Task: estimate the PBEsol+D3(BJ) result for a sheet of Bi3SbTe6 (space group Cm) (1 layer).
Answer: ionization energy 5.2 eV

Task: estimate the HSE06@PBE result for ordered In₀.₅Al₀.₅N (100) (space group Pna2₁, No. 33) (5.8 Å film).
Answer: ionization energy 6.2 eV

Task: estimate the DFT (PBE) result for a sheet of GeS.
Answer: ionization energy 5.0 eV

Task: estimate the DFT (LDA) result for ordered PbS₀.₅Se₀.₅ (112̄0) (space group R3̄m, No. 166) (8.6 Å film).
Answer: ionization energy 4.8 eV

Task: estimate the hybrid DFT (HSE06) result for the (11-20) surface of InGaAs2 (space group P3m1) (8.3 Å film).
Answer: ionization energy 5.5 eV

Experimentally, the (110) surface of GaP (F-43m) has an ionisation energy of 6.01 eV ((110) face).
Task: estimate the PBE+D4 result for zinc blende GaP (110) (9.6 Å film).
Answer: ionization energy 5.3 eV

Q: What does PBE+D3 give for a freestanding sheet of ordered Bi₂Se₀.₅Te₂.₅ (space group Pm, No. 6) (2 layers) (remark: doubtful)?
A: The ionization energy is 5.2 eV.

As measured, SnO2 (P42/mnm) has an ionisation energy of 7.9 eV (valence band maximum relative to vacuum).
Q: What does DFT (r2SCAN) give for α-PbO2-type SnO₂ (001) (10.5 Å film)?
A: The ionization energy is 7.5 eV.